First-principles data

In2Ga2AlSbAs4 (space group Cm) by PBEsol+D3(BJ) (remark: doubtful: it includes the strain energy of another functional's geometry) => mixing enthalpy with respect to Cm In<sub>2</sub>Ga<sub>2</sub>AlSb<sub>5</sub> and Cm In<sub>2</sub>Ga<sub>2</sub>AlAs<sub>5</sub> 8.925 meV/atom
beta-quartz GeO<sub>2</sub> by PBE (remark: doubtful: it includes the strain energy of another functional's geometry) => formation energy from the elements -1.5 eV atom⁻¹ [observed: GeO2 (phase not stated): formation enthalpy -580 kJ/mol, or -2 eV/atom (298 K)]
ZrLi<sub>2</sub>TeO<sub>6</sub> (space group R3) by r2SCAN => unit-cell edge length a 5.167 Å, lattice constant c 13.90 Å [observed: a = 5.172, c = 13.847 Å (diffraction)]
NiMnF<sub>4</sub> (space group Cmmm), neutral vacant F site (next to 1 Mn and 2 Ni), 24-atom simulation cell by PBEsol => net magnetic moment of the simulation cell (spin only) 13 μB, maximum site-projected spin moment 4.454 μB
Sn3GeS5Se3 (space group P1) by PBEsol => average volume per atom 23 Å3/atom
PbI2 (space group P63mc) by PET-MAD-S 1.6+D3(BJ) (machine-learned potential) => average volume per atom 43 Å3/atom [observed: PbI2 (R-3m): volume 41.84 Å³/atom (diffraction)]
zinc-blende GaSb, (110) facet, 13.2 Å slab by LDA => calculated direct band gap 0.488 eV [observed: bulk GaSb (cubic, F-43m): band gap 0.7 eV (300 K)]
ordered AlAs<sub>0.75</sub>P<sub>0.25</sub> (space group P-43m) by rev-vdW-DF2 => average volume per atom 23 Å3/atom
NiPt (space group R-3m), (11-20) surface, 6.7 Å film by revPBE => magnetization M 0.6 Bohr magnetons per atom
ordered TaAs<sub>0.5</sub>P<sub>0.5</sub> (space group P-6m2), (11-20) facet, 5.0 Å slab by PBE => surface energy σ 2.0 J/m^2
ReWSe<sub>4</sub> (space group P-1) by PBE+D3(BJ) => calculated energy gap 0.0 eV
NbTa<sub>2</sub>Si<sub>9</sub>C<sub>12</sub> (space group P31m) by LDA (remark: doubtful: it includes the strain energy of another functional's geometry) => mixing enthalpy with respect to P3m1 TaSi<sub>3</sub>C<sub>4</sub> and P3m1 NbSi<sub>3</sub>C<sub>4</sub> 0.033 meV/atom